Simulation summary

Nb5Ir intermetallic [Cmmm, orthorhombic] / MS1 / ΔHf: -0.29 eV/atom
Zr2Zn2Ag2InAl [P-4m2] / MACE-MPA-0 (machine-learned potential) / ΔHf: -0.12 eV/atom
Al1 As1 Bi1 P1 [Cc, monoclinic] / GGA-PBEsol / bulk elastic modulus: 45 GPa
Ta3In intermetallic [P4/mmm, tetragonal], (100) in-plane biaxial strain of -1.2% / r²SCAN / density of states N(E) averaged over approximately EF ± 0.2 eV: 0.552 states/eV per atom / mean magnitude of the group velocity on the Fermi surface: 3.895 10⁵ m/s / strain energy: 3.861 meV per atom / half-trace of the in-plane stress tensor (compression negative): -2.651 GPa
Ti3MoNi2 intermetallic [P4/mmm, tetragonal] / DFT-LDA (remark: doubtful: it includes the strain energy of another functional's geometry) / ΔHf: -0.30 eV/atom
Se1 Te1 Zn2 [R-3m, rhombohedral] / PET-MAD-S 1.6 (machine-learned potential) / min. optical phonon freq. at Γ (imag. as negative): -52.49 cm-1
tungsten ruthenium silicide WRu3Si2 [P4/mmm, tetragonal] / DFT-LDA / density of states N(E) averaged over approximately EF ± 0.2 eV: 0.383 states/eV per atom
rubidium barium arsenide RbBaAs [P4/nmm, tetragonal] / GGA-PBEsol (remark: doubtful) / static k value: 10.6
Al1 C1 La1 O1 [R-3m, rhombohedral] / r²SCAN / ΔHf: -1.63 eV/atom
iron aluminum silicide Fe4Al3Si [P4/mmm, tetragonal] / r²SCAN (remark: doubtful: it relaxed to a cell whose proportions differ from the given one's by over 8%) / net spin moment: 0.56 Bohr magnetons per atom
Ca1 O6 Se1 Si1 [P312, trigonal], same cell size and shape as CaGeSeO6 / HISS+SOC / computed minimum direct energy gap: 6.428 eV
Mg3 Se1 Te3 Zn1 [R3m, rhombohedral] / GGA-PBEsol / hole effective mass (harmonic mean over directions): 0.342 mₑ / G_Hill: 14.40 GPa / Young's modulus E in the Hill approximation: 38.71 GPa / C11: 64.80 GPa / C12: 30.85 GPa
InGa3N4 [Amm2], -2% biaxial strain in the (001) plane / HSE / computed minimum direct energy gap: 1.990 eV; vs experiment: In0.25Ga0.75N (alloy, wurtzite, P63mc): band gap = 2.71 eV (film, spectroscopic ellipsometry)
MoRu2Ni intermetallic [P4/mmm, tetragonal] / GGA-PBEsol / bulk elastic modulus: 304 GPa
LiTiCu4 intermetallic [F-43m, cubic], same cell size and shape as LiZrCu4 / r²SCAN / average distance from each atom to its closest neighbor: 2.582 Å / mean Ti-site bond distance (CN = 16): 2.899 Å
magnesium zinc oxide Mg4ZnO5 [I4/m, tetragonal] / HSE / cell volume per atom: 9.4 Å3/atom
TaCuAg intermetallic [P4/nmm, tetragonal] / HSE / density of states N(E) averaged over approximately EF ± 0.2 eV: 0.387 states/eV per atom
Cd1 Ga1 In1 Se2 Te2 [C2, monoclinic] / GGA-PBEsol / cell volume per atom: 30.2 Å3/atom
strontium tin telluride SrSn2Te3 [P-3m1, trigonal] / r²SCAN / cell length a: 4.594 Å / c-axis lattice parameter: 11.33 Å / density: 5.678 g/cm³ / average distance from each atom to its closest neighbor: 3.236 Å
B19 TiAu, (001) in-plane biaxial strain of +1.5% / r²SCAN / cell volume per atom: 17.1 Å3/atom; vs experiment: unstrained TiAu (Pm-3m): volume = 17.23 Å³/atom (diffraction)
kesterite Cu2ZnSnSe4 [I-4] / r²SCAN (remark: doubtful: the gap is so narrow that the bands may be crossed or inverted) / computed band gap: 0.08 eV; vs experiment: band gap = 1.0 eV (direct)
niobium sulfide NbS [P-6m2, hexagonal], (10-10) biaxial strain, ε∥ = +2%, ε⊥ = 0 / r²SCAN (remark: without LO-TO splitting) / ω_max(Γ): 332 cm-1
copper oxide Cu3O [P-31m, trigonal] / HSE / cell volume per atom: 11.0 Å3/atom
Pb3 Se1 Te3 Zn1 [Cm, monoclinic] / r²SCAN / cell volume per atom: 33.3 Å3/atom